First-principles data

Crystal; Symmetry; System; observed; Method; Remark; Result
TiZrN2; P4/mmm; (110) facet, 11.0 Å thin film; -; optB88-vdW; -; electronic density of states near the Fermi level (within about 0.2 eV) 0.453 states/eV per atom
TiIrO4; I-4m2; -; -; PBEsol; -; electronic density of states near the Fermi level (within about 0.2 eV) 0.598 states/eV per atom
CaAg; Cmcm; (001) facet, 9.4 Å thin film; -; WC; -; electronic density of states near the Fermi level (within about 0.2 eV) 0.577 states/eV per atom
CoNi; R-3m; -; CoNi (alloy, Fm-3m): ordered moment 1.8 μB (for Co, neutron diffuse scattering); r2SCAN+rVV10; -; "electronic density of states near the Fermi level (within about 0.2 eV) 1.020 states/eV per atom; avg. Fermi velocity v_F 3.746 10⁵ m/s; electron spin polarization in an energy window around E_F -73.84 %; maximum spin magnetic moment on a single atom 1.870 Bohr magnetons"
GaAl; Cm; -; -; PBEsol; -; electronic density of states near the Fermi level (within about 0.2 eV) 0.391 states/eV per atom
PtCuAl4; I422; (100) surface, 12.3 Å film; -; PBE; -; electronic density of states near the Fermi level (within about 0.2 eV) 0.429 states/eV per atom
orthorhombic WP2; -; (010) facet, 22.2 Å thin film; -; revPBE; -; electronic density of states near the Fermi level (within about 0.2 eV) 0.272 states/eV per atom
ReRu; R-3m; (11-20) surface, 9.5 Å film; -; PBEsol; -; electronic density of states near the Fermi level (within about 0.2 eV) 1.015 states/eV per atom
CoNiGeSi; Pmn21; (010) facet, 15.8 Å thin film; -; PBE; -; electronic density of states near the Fermi level (within about 0.2 eV) 0.562 states/eV per atom
InGaBi2; R-3m; (11-20) facet, 8.5 Å thin film; -; PBE; doubtful; electronic density of states near the Fermi level (within about 0.2 eV) 0.539 states/eV per atom
B2 CoAl; -; (110) facet, 7.9 Å thin film; -; LDA; -; electronic density of states near the Fermi level (within about 0.2 eV) 0.676 states/eV per atom
FeCl2; R-3m; sheet, 1 layer; -; PBE; -; "electronic density of states near the Fermi level (within about 0.2 eV) 0.745 states/eV per atom; electron spin polarization in an energy window around E_F -100 %; maximum spin magnetic moment on a single atom 3.434 Bohr magnetons"